Compound, Symmetry, System, Method, Remark, Result, measured
Al5 As6 Ga1, Pm, -, DFT (PBEsol), -, energy of formation -0.41 eV per atom, -
Mo1 Ru1, R-3m, -, PET-MAD-S 1.6 (machine-learned potential), -, energy relative to the Amm2 structure -14.08 meV/atom, -
Ni4 O5 Zn1, Immm, "-2.25% equibiaxial strain in (001), other strain components zero", rigid-ion Morse (force field), -, "energy relative to the unstrained cell 14.45 meV/atom; mean in-plane stress, positive in tension -11.92 GPa", -
cassiterite (tin dioxide), -, -0.75% strain applied along the [100] axis, DFT (PBEsol), -, theoretical smallest direct gap 1.020 eV, unstrained SnO2 (P42/mnm): band gap 3.5 eV (approximate)
w-BN, P63mc, -1.5% biaxial strain in the (0001) plane, DFT (PBE), -, volume 5.8 Å³ per atom, unstrained BN (F-43m): volume 5.91 Å³/atom (diffraction)
TaMoN2, P63/mmc, -1.5% biaxial strain in the (10-10) plane, DFT (r2SCAN), -, lattice constant c 11.31 Å; density 12.38 g/cm³; mean distance to the nearest neighbour 2.176 Å; shortest distance from Mo to its first shell of neighbours 2.198 Å; longest distance from Mo to its first shell of neighbours 2.207 Å; strain normal to the (10-10) plane 0.915 %, -
Al1 O6 Sc1 Y2, R3, -, SevenNet-l3i5 (machine-learned potential), -, volume 12.4 Å³ per atom, -
O3 Sn1 Ti1, -, two-dimensional crystal, DFT (PBEsol), -, electron affinity 3.20 eV, -
Al1 C3 Zr4, P63/mmc, -, MACE-MPA-0 (machine-learned potential), -, bulk modulus 188 GPa, -
Co1 Ge2 Ni3 Si2, Pm, -, DFT (LDA), -, density of states within about 0.2 eV of the Fermi level 0.290 states/eV per atom, -
zinc-blende GaP, F-43m, -, SevenNet-0 (machine-learned potential), without LO-TO splitting, top optical phonon 287 cm⁻¹, "highest zone-centre phonon 367 cm⁻¹ (zinc blende, Raman spectroscopy)"
Sr4Co5As5, Cmcm, -, DFT (PBE), -, energy of formation -0.48 eV per atom, -
cubic SrF2, Fm-3m, +1% biaxial strain in the (001) plane, DFT (PBE), -, volume 16.9 Å³ per atom, unstrained SrF2 (Fm-3m): volume 15.54 Å³/atom (diffraction)
Al1 Ga3 O6, Cm, -, rSCAN, -, theoretical smallest direct gap 3.407 eV, "Al0.5Ga1.5O3 (alloy, monoclinic beta, C2/m): band gap 5.15 eV (film, XPS energy loss onset)"
TaNbO5, Pm, +2% uniaxial strain along [100], DFT (PBEsol), -, longest distance from Ta to its first shell of neighbours 2.138 Å; mean transverse strain -0.620 %, -
As1 Nb2 O10 Ta1, Pm, 2.5 GPa, GLLB-SC, doubtful, hole mass (harmonic mean over directions) 7.427 m_e, -